## W2NiPt3 (#59)
the RPA on formation and cohesion (on r2SCAN's orbitals) results
RPA energy of formation ΔEf: -0.25 eV atom⁻¹
E_coh (RPA): 6.56 eV atom⁻¹

## Ti4TaN6 (#12)
the RPA on formation and cohesion (on r2SCAN's orbitals) results
remark: from hcp Ti
RPA energy of formation ΔEf: -1.51 eV atom⁻¹

## theta-TaN (P-6m2)
the RPA on formation and cohesion (on r2SCAN's orbitals) results
RPA energy of formation ΔEf: -1.26 eV atom⁻¹
E_coh (RPA): 7.68 eV atom⁻¹
lab value: TaN (hexagonal, P-62m): cohesive energy = 7.8 eV per atom (atomization enthalpy at 298 K, thermochemical cycle); TaN (phase not stated): formation enthalpy = -58.2 kcal/mol, or -1.26 eV/atom (298 K)

## CaScAl (I4/mmm)
the RPA on formation and cohesion (on r2SCAN's orbitals) results
RPA energy of formation ΔEf: -0.16 eV atom⁻¹
E_coh (RPA): 3.06 eV atom⁻¹

## ordered K0.5Li0.5YGeS3 (#2)
the RPA on formation and cohesion (on r2SCAN's orbitals) results
RPA energy of formation ΔEf: -1.46 eV atom⁻¹

## WIr2 (Pnma)
the RPA on formation and cohesion (on r2SCAN's orbitals) results
RPA energy of formation ΔEf: -0.38 eV atom⁻¹
E_coh (RPA): 8.02 eV atom⁻¹

## Ba3MgAu5 (#189)
the RPA on formation and cohesion (on r2SCAN's orbitals) results
RPA energy of formation ΔEf: -0.67 eV atom⁻¹
E_coh (RPA): 3.25 eV atom⁻¹

## NiAs-type TiSb
the RPA on formation and cohesion (on r2SCAN's orbitals) results
remark: from hcp Ti
RPA energy of formation ΔEf: -0.56 eV atom⁻¹
lab value: formation enthalpy = -127 kJ/mol (give or take 0.025, at 298 K, by direct synthesis calorimetry)

## La2N3H3 (#62)
the RPA on formation and cohesion (on r2SCAN's orbitals) results
RPA energy of formation ΔEf: -0.84 eV atom⁻¹

## AlTaN2 (#194)
the RPA on formation and cohesion (on r2SCAN's orbitals) results
RPA energy of formation ΔEf: -1.34 eV atom⁻¹
E_coh (RPA): 6.55 eV atom⁻¹

## antiperovskite Ba3SnO (Pm-3m)
the RPA on formation and cohesion (on r2SCAN's orbitals) results
remark: from white Sn
RPA energy of formation ΔEf: -1.62 eV atom⁻¹

## WCo2Zn (#225)
the RPA on formation and cohesion (on r2SCAN's orbitals) results
remark: from ferromagnetic hcp Co
RPA energy of formation ΔEf: 0.10 eV atom⁻¹

## Ti2BiO (#65)
the RPA on formation and cohesion (on r2SCAN's orbitals) results
remark: from hcp Ti
RPA energy of formation ΔEf: -1.35 eV atom⁻¹

## L21 Fe2TiAl
the RPA on formation and cohesion (on r2SCAN's orbitals) results
remark: from hcp Ti
RPA energy of formation ΔEf: -0.40 eV atom⁻¹

## B2 ScAl
the RPA on formation and cohesion (on r2SCAN's orbitals) results
RPA energy of formation ΔEf: -0.46 eV atom⁻¹
E_coh (RPA): 4.04 eV atom⁻¹

## 1T-PtTe2
the RPA on formation and cohesion (on r2SCAN's orbitals) results
RPA energy of formation ΔEf: -0.41 eV atom⁻¹
E_coh (RPA): 3.75 eV atom⁻¹
lab value: formation enthalpy = -14 kcal/mol (298 K)

## LiMgAs (F-43m)
the RPA on formation and cohesion (on r2SCAN's orbitals) results
remark: from grey As
RPA energy of formation ΔEf: -0.90 eV atom⁻¹

## La6MoO12 (#148)
the RPA on formation and cohesion (on r2SCAN's orbitals) results
RPA energy of formation ΔEf: -3.32 eV atom⁻¹

## C54 TiGe2
the RPA on formation and cohesion (on r2SCAN's orbitals) results
remark: from hcp Ti
RPA energy of formation ΔEf: -0.38 eV atom⁻¹

## SrMg3Rh2 (#191)
the RPA on formation and cohesion (on r2SCAN's orbitals) results
RPA energy of formation ΔEf: -0.29 eV atom⁻¹
E_coh (RPA): 3.11 eV atom⁻¹

## InGaS3 (#160)
the RPA on formation and cohesion (on r2SCAN's orbitals) results
RPA energy of formation ΔEf: -0.78 eV atom⁻¹
E_coh (RPA): 3.46 eV atom⁻¹

## C15 ZrMo2 (Fd-3m)
the RPA on formation and cohesion (on r2SCAN's orbitals) results
remark: from hcp Zr
RPA energy of formation ΔEf: -0.13 eV atom⁻¹
lab value: formation enthalpy = -17.4 kJ/mol (powder, high-temperature direct synthesis calorimetry)

## CrSi2-type NbGe2
the RPA on formation and cohesion (on r2SCAN's orbitals) results
RPA energy of formation ΔEf: -0.36 eV atom⁻¹
E_coh (RPA): 5.26 eV atom⁻¹
lab value: formation enthalpy = -20.8 kcal/mol (298 K)

## NdB6 (Pm-3m)
the RPA on formation and cohesion (on r2SCAN's orbitals) results
RPA energy of formation ΔEf: -0.43 eV atom⁻¹
lab value: formation enthalpy = -327 kJ/mol, or -0.484 eV per atom (at 298 K)